Computed values

We ran PBEsol on delta-WN (+2% biaxial strain in the (0001) plane) and found that its frequency of the lowest Γ-point optical mode (negative values denote imaginary frequencies) is 451.5 cm^-1.
When Sc2PBr2Cl (space group Pmmm) (+2% biaxial strain in the (010) plane) is calculated with PBE, the lattice parameter along the a axis is 5.284 angstrom, the unit cell dimension b is 5.336 angstrom, the cell length c is 5.483 angstrom, the mass density is 3.396 g/cm^3, the nearest-neighbor distance averaged over all atoms is 2.651 angstrom and the shortest Cl–neighbor distance in the first coordination shell is 2.642 angstrom.
When In3GaTe2Se2 (space group P3m1) (+0.8% biaxial strain in the (0001) plane) is calculated with PET-OMAD-S+D3(BJ) (machine-learned potential), the E(ε) − E(0) is 0.911 meV per atom and the mean biaxial stress (tension positive) is 0.586 GPa.
We ran GFN1-xTB (tight binding) on Ti3CN2 (space group Fmmm) and found that its volume is 9 A^3/atom.
When ordered Mg0.625Zn0.375O (space group R3m) is calculated with MACE-MPA-0 (machine-learned potential), the E_form is -2.3 eV atom⁻¹.
We ran PBEsol on ordered CoGe0.25Si0.75 (space group R3) (-0.5% biaxial strain in the (0001) plane) and found that its volume is 11 A^3/atom.
When a sheet of SnPtS2Se2 (+1% uniaxial strain in its plane, at right angles to a shortest lattice vector) is calculated with rev-vdW-DF2 (remark: doubtful), the VBM depth below vacuum is 5.5 eV.
We ran SevenNet-0 (machine-learned potential) on ordered Sn0.5Si0.5O2 (space group P21) and found that its bulk modulus B is 12 GPa.
We ran PBEsol on Cd2SSe (space group P3m1) (P3m1 order with 33% unlike pairs) and found that its E_form is -0.6 eV atom⁻¹.
We ran PBEsol on hcp Re (space group P63/mmc) (+1.5% biaxial strain in the (0001) plane, other dimensions held) (remark: without LO-TO splitting) and found that its maximum zone-center phonon frequency (no LO-TO splitting) is 110 cm^-1.
When KHgCl3 (space group Pm-3m) is calculated with PBEsol, the bulk modulus B is 34 GPa.
When ordered In0.5Ga0.5S (space group P-6m2) (+1.5% biaxial strain in the (0001) plane) is calculated with r2SCAN+rVV10 (remark: without LO-TO splitting), the maximum zone-center phonon frequency (no LO-TO splitting) is 334 cm^-1.
We ran PBE+U on CaAgMnF6 (space group C2/c) and found that its volume is 15 A^3/atom.
We ran GFN1-xTB (tight binding) on TiVN2 (space group Pmm2) (-1% biaxial strain in the (010) plane) and found that its E(ε) − E(0) is 1.847 meV per atom and its mean biaxial stress (tension positive) is -3.881 GPa.
When CaCdPF (space group P4/nmm) is calculated with LDA, the E_form is -1.9 eV atom⁻¹.
When CdI2-type HfS2 (+3% biaxial strain in the (0001) plane, other dimensions held) is calculated with PBE+D3(BJ), the frequency of the lowest Γ-point optical mode (negative values denote imaginary frequencies) is 146.7 cm^-1.
When Zr3Al3C5 (space group P63/mmc) (+2% biaxial strain in the (0001) plane) is calculated with r2SCAN, the lattice parameter along the a axis is 3.415 angstrom, the cell length c is 27.37 angstrom, the mass density is 4.981 g/cm^3, the nearest-neighbor distance averaged over all atoms is 2.164 angstrom, the shortest Zr–neighbor distance in the first coordination shell is 2.328 angstrom and the longest Zr–X distance (X = first-shell neighbor) is 2.519 angstrom. When unstrained Zr3Al3C5 (P63/mmc) is measured, a = 3.347, c = 27.642 Å (powder, X-ray diffraction) and the density is 5.02 g/cm³ (ceramic).
When TaTi3Si4 (space group Pmmm) (+2.4% biaxial strain in the (100) plane) is calculated with MACE-MPA-0 (machine-learned potential), the E(ε) − E(0) is 9.287 meV per atom and the mean biaxial stress (tension positive) is 4.126 GPa.
When In2GaAlAs4 (space group Cm) (on the lattice of In2GaAlP4) is calculated with HSE06@PBE, the calculated energy gap is 1.7 eV.
When InGaNSb (space group Pmn21) is calculated with SevenNet-0 (machine-learned potential) (remark: without LO-TO splitting), the maximum zone-center phonon frequency (no LO-TO splitting) is 514 cm^-1.
When BeZnSi2P4 (space group I-4) (at 4 GPa) is calculated with PBE, the lattice parameter along the a axis is 5.194 angstrom, the cell length c is 10.28 angstrom, the mass density is 3.049 g/cm^3, the nearest-neighbor distance averaged over all atoms is 2.201 angstrom and the mean bond length between the Zn site and its 4 nearest neighbours is 2.321 angstrom.
We ran PBEsol on La2PbHfO6 (space group R-3) and found that its Debye temperature Θ_D from the average sound velocity is 316.9 K.
When Ba2AlTaO6 (space group P4/mmm) (+1.8% shear strain between [100] and [001]) is calculated with SevenNet-0+D3(BJ) (machine-learned potential), the E(ε) − E(0) is 1.475 meV per atom and the shearing stress is 2.022 GPa.
We ran PBE on CoPt3Si8 (space group Cmmm) and found that its lattice parameter along the a axis is 8.063 angstrom, its unit cell dimension b is 11.49 angstrom, its cell length c is 3.989 angstrom, its mass density is 7.810 g/cm^3, its nearest-neighbor distance averaged over all atoms is 2.397 angstrom and its shortest Si–neighbor distance in the first coordination shell is 2.333 angstrom.
When FeCoB2 (space group Pmn21) is calculated with revPBE, the calculated energy gap is 0.0 eV.
We ran rigid-ion Morse (force field) on hexagonal BaTiO3 (space group P63/mmc) (+4.5% shear strain between [0001] and [1-100]) and found that its E(ε) − E(0) is 5.370 meV per atom and its shearing stress is 2.874 GPa.
When Li2O (space group Pn-3m) is calculated with PBE, the mass density is 1.371 g/cm^3, the nearest-neighbor distance averaged over all atoms is 1.805 angstrom, the lattice parameter along the a axis is 4.167 angstrom and the mean bond length between the Li site and its 2 nearest neighbours is 1.805 angstrom. In experiments on Li2O (Fm-3m), the density is 2013 kg/m³ (298 K).
We ran PET-OMat-S (machine-learned potential) on KCdSb (space group P63mc) (remark: without LO-TO splitting) and found that its maximum zone-center phonon frequency (no LO-TO splitting) is 146 cm^-1.
We ran PBEsol on InF3 (space group R-3c) and found that its isotropic shear modulus μ (Hill approximation) is 20.26 GPa, its E_Hill is 43.94 GPa, its stiffness matrix element C11 is 37.63 GPa, its stiffness matrix element C12 is -9.50 GPa, its stiffness matrix element C13 is 19.44 GPa and its stiffness matrix element C33 is 63.10 GPa.
We ran PBE on alpha-cristobalite GeO2 and found that its volume is 16 A^3/atom. When GeO2 (P42/mnm) is measured, the volume is 9.20 Å³/atom (diffraction).
When AgAuCd2Bi2 (space group R3m) (+1% biaxial strain in the (0001) plane, other dimensions held) is calculated with PBE, the density of states within about 0.2 eV of the Fermi energy is 0.375 states/eV per atom, the E(ε) − E(0) is 1.726 meV per atom and the mean biaxial stress (tension positive) is 1.192 GPa.
We ran PBE on CsRbSnI6 (space group P4/nmm) (remark: doubtful: it includes the strain energy of another functional's geometry) and found that its E_form is -1.0 eV atom⁻¹.